BaAgSeF (P4/nmm), temperature: 300; PBEsol; κ_lat,c (300 K, BTE, PBEsol) 0.79 W/m·K
scheelite-type LuAsO₄, temperature: 300, grain: 20; PBEsol; κ_lat,c (300 K, BTE, PBEsol) 6.43 W/m·K
chalcopyrite MgSiAs2 (I-42d), temperature: 300; PBEsol; κ_lat,c (300 K, BTE, PBEsol) 10.90 W/m·K
chalcopyrite ZnSnP2 (I-42d), temperature: 300; PBEsol; κ_lat,c (300 K, BTE, PBEsol) 40.04 W/m·K; vs lab value: thermal conductivity 4.2 W/(m K) (polycrystal, 300 K, flash thermal diffusivity)
tetragonal ZrOS, temperature: 300, grain: 20; PBEsol; κ_lat,c (300 K, BTE, PBEsol) 13.84 W/m·K
stannite CuZn₂InSe₄, temperature: 300; PBEsol; κ_lat,c (300 K, BTE, PBEsol) 9.17 W/m·K
wurtsalt ZnZrN2 (P3m1), temperature: 300; PBEsol; κ_lat,c (300 K, BTE, PBEsol) 6.72 W/m·K
tetragonal AgGaS₂, temperature: 300; PBEsol; κ_lat,c (300 K, BTE, PBEsol) 1.26 W/m·K; vs lab value: thermal conductivity 1.4 W/(m K) (along c, 300 K)
Tb2SeS2 (Immm), temperature: 300; PBEsol; κ_lat,c (300 K, BTE, PBEsol) 3.29 W/m·K
alpha-SrAl₂O₄, temperature: 300; PBEsol; κ_lat,c (300 K, BTE, PBEsol) 2.57 W/m·K
stannite-type Ag₂ZnSnS₄, temperature: 300; PBEsol; κ_lat,c (300 K, BTE, PBEsol) 1.36 W/m·K
hexagonal La₂O₂S, temperature: 300; PBEsol; κ_lat,c (300 K, BTE, PBEsol) 8.76 W/m·K; vs lab value: thermal conductivity 0.05 W/(cm K) (hexagonal, single crystal)
half-Heusler ZrPtSn, temperature: 300; PBEsol; κ_lat,c (300 K, BTE, PBEsol) 16.88 W/m·K
zircon-type LuVO4 (I41/amd), temperature: 300; PBEsol; κ_lat,c (300 K, BTE, PBEsol) 7.06 W/m·K; vs lab value: thermal conductivity 9.77 W/(m K) (zircon type, along c)
Zn₃Te₂Se (Cc), temperature: 300; PBEsol; κ_lat,c (300 K, BTE, PBEsol) 10.23 W/m·K
ordered Hg₀.₅Cd₀.₅S (P3m1), temperature: 300, grain: 20; PBEsol; κ_lat,c (300 K, BTE, PBEsol) 2.04 W/m·K
Hg2BeTe3 (Cmc21), temperature: 300; PBEsol; κ_lat,c (300 K, BTE, PBEsol) 1.36 W/m·K
MgGa₂Te₂Se₂ (C2), temperature: 300; PBEsol; κ_lat,c (300 K, BTE, PBEsol) 3.23 W/m·K
In₄Se₃ (Pnnm), temperature: 300; PBEsol; κ_lat,c (300 K, BTE, PBEsol) 0.95 W/m·K; vs lab value: thermal conductivity 0.84 W/(m K) (polycrystal, 323 K, less the electrons' part, laser flash)
In₂Te₂Se (Cc), temperature: 300; PBEsol; κ_lat,c (300 K, BTE, PBEsol) 1.44 W/m·K
Zn₃BeS₄ (R3m), temperature: 300; PBEsol; κ_lat,c (300 K, BTE, PBEsol) 19.58 W/m·K
chalcopyrite ZnSiAs₂, temperature: 300; PBEsol; κ_lat,c (300 K, BTE, PBEsol) 17.53 W/m·K; vs lab value: thermal conductivity 14 W/(m K) (298 K)
BeSiSb2 (I-42d), temperature: 300; PBEsol; κ_lat,c (300 K, BTE, PBEsol) 66.76 W/m·K
ThW₂O₈ (C2/c), temperature: 300; PBEsol; κ_lat,c (300 K, BTE, PBEsol) 0.88 W/m·K
LiNbO2 (P63/mmc), temperature: 300; PBEsol; κ_lat,c (300 K, BTE, PBEsol) 5.08 W/m·K
stannite Cu₂CdSiTe₄, temperature: 300; PBEsol; κ_lat,c (300 K, BTE, PBEsol) 4.53 W/m·K
Rb₂W₂O₇ (P2₁/c), temperature: 300; PBEsol; κ_lat,c (300 K, BTE, PBEsol) 2.15 W/m·K
ordered In₀.₈₇₅Al₀.₁₂₅P (F4̄3m), temperature: 300; PBEsol; κ_lat,c (300 K, BTE, PBEsol) 33.43 W/m·K
Mg₂ZnN₂ (I4/mmm), temperature: 300, grain: 20; PBEsol; κ_lat,c (300 K, BTE, PBEsol) 19.42 W/m·K
Ag₂In₂Te₃S (C2), temperature: 300; PBEsol; κ_lat,c (300 K, BTE, PBEsol) 1.41 W/m·K
orthorhombic Ru₂Si₃, temperature: 300; PBEsol; κ_lat,c (300 K, BTE, PBEsol) 4.22 W/m·K; vs lab value: thermal conductivity 2 W/(m K) (300 K)
tetragonal SrMoO₄, temperature: 300, grain: 20; PBEsol; κ_lat,c (300 K, BTE, PBEsol) 2.82 W/m·K; vs lab value: thermal conductivity 4.2 W/(m K) (tetragonal, single crystal, along c, 300 K)